* NiSnF6 (#148): GW (G0W0 from HSE06) calculated widest gap near the Fermi level 7.226 eV, calculated gap between filled and empty levels 7.226 eV
* Mg2Cd3SSe4 (#44): r2SCAN meta-GGA calculated widest gap near the Fermi level 1.845 eV, calculated gap between filled and empty levels 1.845 eV
* FeB2O4 (C2/c), Cu substituting for Fe, 1 in 4: HSE06 hybrid DFT (remark: not the ground state; doubtful) calculated widest gap near the Fermi level 1.767 eV
* CsRbCd2P2 (#164), v_{Rb}× defect, 24-atom supercell: HSE06 hybrid DFT calculated widest gap near the Fermi level 1.046 eV, calculated gap between filled and empty levels 0.000 eV
* BaAu2O2 (#141), v_{O}× defect, 30-atom supercell: B3PW91 calculated widest gap near the Fermi level 2.769 eV, calculated gap between filled and empty levels 2.769 eV
* La2GeBr2 (#164): HSE06+D3(BJ) calculated widest gap near the Fermi level 0.688 eV, calculated gap between filled and empty levels 0.688 eV
* double perovskite La2ZnPtO6, S_{O} defect (site 3 of 3), 1 in every 24 substituted: r2SCAN0+SOC calculated widest gap near the Fermi level 4.124 eV, calculated gap between filled and empty levels 4.124 eV
* CdGeP2 chalcopyrite, Pd_{Ge} defect, Pd doping level: 6.25%: r2SCAN+rVV10 calculated widest gap near the Fermi level 0.591 eV, calculated gap between filled and empty levels 0.000 eV [experimental value: undoped CdGeP2 (chalcopyrite, I-42d): band gap = 1.72 eV]
* LiNbO2 (#194), In_{Nb} defect, 1 in every 8 substituted: HSE06 hybrid DFT calculated widest gap near the Fermi level 1.375 eV, calculated gap between filled and empty levels 0.116 eV
* Cu2ZnGeTe4 (I-4): HSE06 hybrid DFT (remark: doubtful) calculated widest gap near the Fermi level 0.597 eV
* La3Au3Sb4 (#220), P_{Sb} defect, 1 in every 16 substituted: optB88-vdW calculated widest gap near the Fermi level 0.658 eV, calculated gap between filled and empty levels 0.658 eV [experimental value: undoped La3Au3Sb4 (I-43d): band gap = 0.15 eV (polycrystal, optical reflectivity)]
* RbCdInCl6 (#149), H_{i}× defect, 27-atom supercell: DD-RSH-CAM calculated widest gap near the Fermi level 3.328 eV, calculated gap between filled and empty levels 2.981 eV, net spin moment of the cell 1 μB, largest spin moment on one atom 0.471 μB
* Zr2FePtSb2 (#122), Ru_{Fe} defect, 1 in every 4 substituted: HSE06 hybrid DFT calculated widest gap near the Fermi level 1.470 eV, calculated gap between filled and empty levels 1.470 eV
* tetragonal scheelite BiVO4, Ti_{V} defect, 1 in every 4 substituted: r2SCAN meta-GGA calculated widest gap near the Fermi level 2.196 eV, calculated gap between filled and empty levels 0.000 eV
* Na2FeSe2 (#72), Ga_{Fe} defect, 1 in every 6 substituted: GW (G0W0 from r2SCAN) (remark: not the ground state) calculated widest gap near the Fermi level 0.908 eV, calculated gap between filled and empty levels 0.908 eV
* CaZn3F8 (#8): HSE03 calculated widest gap near the Fermi level 6.063 eV, calculated gap between filled and empty levels 6.063 eV